Calculated properties

cubic perovskite KTaO₃, +2% isotropic strain within the (001) plane / GW (G0W0@PBE) / calculated smallest direct gap: 3.706 eV [lab value: unstrained KTaO3 (Pm-3m): smallest direct gap = 4.35 eV (single crystal, spectroscopic ellipsometry)]
beta-GaS (space group P63/mmc), +0.75% uniaxial strain along [1-100] / GLLB-SC / calculated smallest direct gap: 2.751 eV [lab value: unstrained GaS (hexagonal, P63/mmc): smallest direct gap = 3.05 eV]
ordered SnS₀.₅Se₀.₅, free-standing 2D crystal, in the Ge₂SSe lattice / HSE / calculated smallest direct gap: 1.841 eV
demicheleite-(Cl) (BiSCl) (space group Pnma), -1.5% uniaxial strain along [010] / PBE+D3(BJ) / calculated smallest direct gap: 1.926 eV [lab value: unstrained BiSCl (SbSI type, Pnma): band gap = 1.89 eV]
GeSi₂ (space group I4̄m2) / HSEsol / calculated smallest direct gap: 1.132 eV
SI (space group Aea2) / r²SCAN+D3(BJ) / calculated smallest direct gap: 1.840 eV
Cd2SSe (space group P3m1) / HSE06@PBE / calculated smallest direct gap: 1.633 eV
WPBr, free-standing 2D crystal / HSE / calculated smallest direct gap: 1.055 eV
MgCdSe2 (space group R3m), at 4.5 GPa / PBE0@PBE / calculated smallest direct gap: 3.128 eV
HfSnO₄ (space group Cmmm) / HSE / calculated smallest direct gap: 4.048 eV
ZrO2 (space group P42/nmc), at 8 GPa / GGA-PBEsol (remark: doubtful) / calculated smallest direct gap: 4.137 eV [lab value: ZrO2 (tetragonal, P42/nmc): smallest direct gap = 5.87 eV (film, nanostructure, 5 nm layers in Al2O3 nanolaminate, Al2O3 absorption subtracted, optical transmission and reflection)]
InGa4AlP6 (space group R3), +2% biaxial strain in the (0001) plane, other dimensions held / GGA-PBEsol / calculated smallest direct gap: 0.974 eV
cubic PbTiO3 (space group Pm-3m), started as Pm-3m / GGA-PBE / calculated smallest direct gap: 1.633 eV
SrTiO3 (space group Amm2), -1% biaxial strain in the (010) plane / HSEsol / calculated smallest direct gap: 3.948 eV [lab value: unstrained SrTiO3 (Pm-3m): smallest direct gap = 3.74 eV (photoelectrolysis quantum efficiency)]
YAl4N5 (space group I4/m) / GGA-PBEsol / calculated smallest direct gap: 2.562 eV
MgZnSSe (space group P3m1) / GW (G0W0@PBE) / calculated smallest direct gap: 3.138 eV
In₇P₂As₅ (space group R3m) / HSE / calculated smallest direct gap: 0.590 eV
natisite-type Li₂TiSiO₅, +0.75% isotropic strain within the (001) plane / HSEsol / calculated smallest direct gap: 5.469 eV
Bi₂SbAsSe₃Te₃, free-standing 2D crystal, -2% equibiaxial in-plane strain / GGA-PBEsol / calculated smallest direct gap: 0.962 eV
SnO₂ (space group P3₂21) / HSEsol / calculated smallest direct gap: 3.255 eV [lab value: SnO2 (P42/mnm): band gap = 3.5 eV (approximate)]
2H-WSSe, [0001]–[112̄0] shear strain: +3.6% / LDA / calculated smallest direct gap: 1.772 eV [lab value: WSSe (alloy, P63/mmc): optical gap = 1.77 eV (1 layer, micro-photoluminescence peak)]
TiSiO₄ (space group Cmmm), -0.8% isotropic strain within the (001) plane / GW (G0W0@LDA) / calculated smallest direct gap: 2.799 eV
PbBaZr₂O₆ (space group P4/mmm) / r²SCAN / calculated smallest direct gap: 3.900 eV
Cd₂Al₃InSe₈ (space group C2) / HSE06@PBE / calculated smallest direct gap: 2.566 eV